Calculated properties

When monoclinic Mg8Cd7GeSe8S8 (space group Cm) is calculated with HSEsol, the E_f is -1.06 eV per atom.

We ran PBEsol on monoclinic Ca2Ge3O8 (space group C2/m) and found that its E_f is -2.27 eV per atom.

When triclinic Mg3HgCd8Te12 (space group P1) is calculated with HSEsol, the E_f is -0.64 eV per atom.

We ran PBE0 on monoclinic SrZrSi2O7 (space group P2_1/c) and found that its E_f is -3.23 eV per atom.

When hexagonal DyAuGe (space group P6_3mc) is calculated with r2SCAN, the E_f is -0.93 eV per atom.

We ran HSE06 on Ag7AuAl8O16 (space group P-6m2) and found that its E_f is -2.02 eV per atom.

When monoclinic TiGe11N16 (space group Pm) is calculated with r2SCANh, the E_f is -0.28 eV per atom.

We ran r2SCANh on Zn16Hf7OsO32 (space group C2/m) and found that its E_f is -2.37 eV per atom.

We ran r2SCAN+rVV10 on rhombohedral BaAl2Sb2O7 (space group R32) and found that its E_f is -2.58 eV per atom.

When tetragonal MgGa2SiN4 (space group I-42m) is calculated with r2SCAN, the E_f is -0.97 eV per atom.

We ran r2SCAN on orthorhombic PrNi2Ga3 (space group Cmcm) and found that its E_f is -0.60 eV per atom.

We ran HSEsol on Ag15PbCdIn15Se16S16 (space group C2) (no spin) and found that its E_f is -0.53 eV per atom.

We ran r2SCAN on cubic PdRh2Se4 (space group Fd-3m) and found that its E_f is -0.48 eV per atom.

When tetragonal Zr4FePt (space group I422) is calculated with r2SCAN, the E_f is -0.41 eV per atom.

We ran r2SCAN+U on triclinic Ni6O7 (space group P-1) and found that its E_f is -1.10 eV per atom.

When triclinic KOs2O6 (space group P-1) is calculated with r2SCAN+rVV10, the E_f is -1.37 eV per atom.

When monoclinic Y2Cu3Si (space group P2_1/m) is calculated with r2SCAN, the E_f is -0.46 eV per atom.

We ran r2SCAN on monoclinic As2TeSe2 (space group P2_1/c) and found that its E_f is -0.10 eV per atom.

We ran r2SCAN on SrIr2Al9 (space group I41/amd) and found that its E_f is -0.57 eV per atom.

When monoclinic Na2P2S6 (space group P2_1/m) is calculated with r2SCAN, the E_f is -0.70 eV per atom.

We ran r2SCAN on monoclinic stannous phosphite (space group Cc) and found that its E_f is -1.64 eV per atom.

We ran r2SCAN on orthorhombic LiHf24Si15 (space group Imm2) and found that its E_f is -0.77 eV per atom.

When kawazulite (Bi2Te2Se) is calculated with r2SCAN+rVV10, the E_f is -0.34 eV per atom. Measurements on Bi2Te2Se (R-3m) find a formation enthalpy of -102 kJ/mol (at 298 K, by electromotive force measurements).

When tetragonal strontium cobalt vanadate (space group I4_1cd) is calculated with r2SCAN+U, the E_f is -2.31 eV per atom.

We ran r2SCAN+rVV10 on triclinic AgCu3Ga4Se8 (space group P1) and found that its E_f is -0.54 eV per atom.

When tetragonal CoIn7As8S32 (space group I-4) is calculated with r2SCAN+rVV10, the E_f is -0.28 eV per atom.

When cubic Hf6Co7Ga16 (space group Fm-3m) is calculated with r2SCAN, the E_f is -0.37 eV per atom.

When triclinic Ba7Sr8TaO4(O2)14 (space group P1) is calculated with r2SCAN, the E_f is -2.11 eV per atom.

We ran r2SCAN on monoclinic La15Ni8O32 (space group Cm) and found that its E_f is -2.89 eV per atom.

We ran r2SCAN on cubic Ni21Ga2B6 (space group Fm-3m) and found that its E_f is -0.29 eV per atom.

We ran r2SCAN on Ho5Os2Te2 (space group Cmcm) and found that its E_f is -0.78 eV per atom.

We ran r2SCAN+rVV10 on tetragonal Pb3SnTe4 (space group P4/mmm) and found that its E_f is -0.43 eV per atom.